Simulation summary

[r²SCAN+rVV10] Ag2CdSiSeS3 (Pc): formation energy = -0.53 eV per atom
[DFT-r2SCAN] Ti8ON3 (Cmmm): computed band gap = 0.00 eV
[r²SCAN, from the optical spectrum] half-Heusler MgCuSn: plasma energy of the free electrons = 7.11 eV
[r²SCAN+rVV10] YCu2Si2 (I4/mmm): bulk modulus = 128 GPa
[DFT-r2SCAN] SrV4S8 (R3m): computed band gap = 0.17 eV
[DFT-r2SCAN] Li2Ga7 (R3m), (10-10) surface (remark: may be polar): surface energy = 0.89 J/m²
[DFT-r2SCAN] rock-salt holmium monosulfide (100): work function = 2.28 eV
[PBEsol, Reuss's bound at 300 K] epsilon-FeSi (P213): Reuss bulk modulus at 300 K by PBEsol = 230.2 GPa [observed: bulk modulus = 176 GPa (B20, single crystal, single-crystal X-ray diffraction)]